DFT results

DFT-PBEsol run on Mn6Si2B (P-62m) finished: average volume per atom = 10 A^3/atom
DFT-r2SCAN run on PmCu3 (P63/mmc) finished: average volume per atom = 17 A^3/atom
DFT-r2SCAN run on Cs4Au4Se7 (Pmc21), no spin finished: average volume per atom = 34 A^3/atom
r2SCANh run on Ag8Hf3Zr(PO4)8 (P-1) finished: average volume per atom = 14 A^3/atom
DFT-r2SCAN run on Gd3V2N6 (I4/mmm) finished: average volume per atom = 12 A^3/atom
r2SCAN+rVV10 run on HgTeSe2 (P21/c) finished: average volume per atom = 29 A^3/atom
DFT-r2SCAN run on MoIr2 (Cmcm) finished: average volume per atom = 15 A^3/atom
DFT-r2SCAN run on MgIrGe (Pnma) finished: average volume per atom = 16 A^3/atom
DFT-r2SCAN run on Pd2Te (Pnma) finished: average volume per atom = 19 A^3/atom
DFT-r2SCAN run on La4Ru (Pbcm) finished: average volume per atom = 33 A^3/atom
DFT-r2SCAN run on Li4Ti11O24 (P1) finished: average volume per atom = 11 A^3/atom
DFT-r2SCAN run on LuPSe (Pnma) finished: average volume per atom = 20 A^3/atom
r2SCAN+rVV10 run on InSb3Se6 (R3m) finished: average volume per atom = 27 A^3/atom
DFT-r2SCAN run on Gd2AlGe6 (C2/m) finished: average volume per atom = 20 A^3/atom
DFT-r2SCAN run on W15FeB16 (C2) finished: average volume per atom = 10 A^3/atom
DFT-r2SCAN run on V5Al4 (I4/mmm) finished: average volume per atom = 14 A^3/atom
DFT-r2SCAN run on W3B (Cmcm) finished: average volume per atom = 13 A^3/atom
DFT-r2SCAN run on Ta2CrRu (Fm-3m) finished: average volume per atom = 15 A^3/atom
HSE06+D3 run on ZnInAsSe (R3m) finished: average volume per atom = 25 A^3/atom
r2SCAN+U run on Pt2CrTaO8 (Immm) finished: average volume per atom = 11 A^3/atom
r2SCAN+D4 run on 1T-TiSeS (P3m1) finished: average volume per atom = 21 A^3/atom
DFT-r2SCAN run on TaNb8 (I4/mmm) finished: average volume per atom = 18 A^3/atom
r2SCAN+rVV10 run on Lu2CdS4 (Fd-3m) finished: average volume per atom = 24 A^3/atom; vs lab value: volume = 23.41 Å³/atom (diffraction)
DFT-HSE06 run on Cu2MgO4 (I41/a) finished: average volume per atom = 10 A^3/atom
DFT-r2SCAN run on MgHf3N4 (I4/mmm) finished: average volume per atom = 11 A^3/atom
DFT-r2SCAN run on Tl2SnSeS2 (C2/m) finished: average volume per atom = 29 A^3/atom
r2SCAN+rVV10 run on NbOBr3 (P-421m) finished: average volume per atom = 26 A^3/atom
DFT-r2SCAN run on IrCu3 (R-3m) finished: average volume per atom = 12 A^3/atom
DFT-HSE06 run on Sr2GaTaO6 (I4/m) finished: average volume per atom = 12 A^3/atom; vs lab value: volume = 12.27 Å³/atom (298 K, diffraction)
r2SCAN+rVV10 run on SrWO4 (P4/nbm) finished: average volume per atom = 14 A^3/atom
DFT-r2SCAN run on Gd3Ni2Ga9 (Immm) finished: average volume per atom = 18 A^3/atom
r2SCAN+rVV10 run on BaSb2O6 (P-31m) finished: average volume per atom = 16 A^3/atom; vs lab value: volume = 15.59 Å³/atom (294 K, diffraction)